Calculated properties

- CsLiFe2Cl8 in C2/m: hybrid DFT (HSE06) computed energy gap 3.54 eV
- 1T-VSeS: hybrid DFT (HSE06) computed energy gap 0.06 eV
- Na2GdTbO4 in I-4m2: hybrid DFT (HSE06) (remark: 4f levels left out) computed energy gap 5.52 eV
- Ca3VBr8 in R-3m: hybrid DFT (HSE06) computed energy gap 4.17 eV
- TlGeICl2 in Cm: hybrid DFT (HSE06) computed energy gap 1.15 eV
- TlSn2Cl5 in I4/mcm: hybrid DFT (HSE06) computed energy gap 3.75 eV
- LiAgIrF6 in C2/c: hybrid DFT (HSE06) computed energy gap 1.58 eV
- LaAsSe in I4/mmm: hybrid DFT (HSE06) computed energy gap 0.00 eV
- RbNiPu2S4 in Cmcm: hybrid DFT (HSE06) computed energy gap 0.13 eV
- RbInI2 in R-3m: hybrid DFT (HSE06) computed energy gap 3.22 eV
- ordered Zr0.5Ti0.5O2 in I41md: hybrid DFT (HSE06) computed energy gap 3.91 eV [experiment: Zr0.5Ti0.5O2 (alloy, Pbcn): band gap = 3.65 eV (diffuse reflectance at room temperature)]
- Ba(AsF6)F in P-1: hybrid DFT (HSE06) computed energy gap 6.39 eV
- Cs2UIBr5 in I4mm: hybrid DFT (HSE06) computed energy gap 2.93 eV
- ZrPd2Si2 in I4/mmm: hybrid DFT (HSE06) computed energy gap 0.00 eV
- RbPbAsCl6 in P312: hybrid DFT (HSE06) computed energy gap 3.95 eV
- MgBeS2 in I-42d: hybrid DFT (HSE06) computed energy gap 4.18 eV
- Cs2MgCl4 in Pnma: hybrid DFT (HSE06) computed energy gap 6.51 eV
- La3InGe2 in Immm: DFT (r2SCAN) computed energy gap 0.00 eV
- Sr2SnGeSe4 in P2/m: hybrid DFT (HSE06) computed energy gap 1.56 eV
- Y6AlTe3Se2 in C2/m: r2SCAN+rVV10 computed energy gap 0.00 eV
- ZnAl4O7 in C2/c: GW (G0W0@r2SCAN) computed energy gap 7.24 eV
- YRuCuGe2 in I-4m2: DFT (r2SCAN) computed energy gap 0.00 eV
- Ca2MgAs2 in Cmc21: hybrid DFT (HSE06) computed energy gap 1.90 eV
- KZnB3O6 in P-1: hybrid DFT (HSE06) computed energy gap 6.41 eV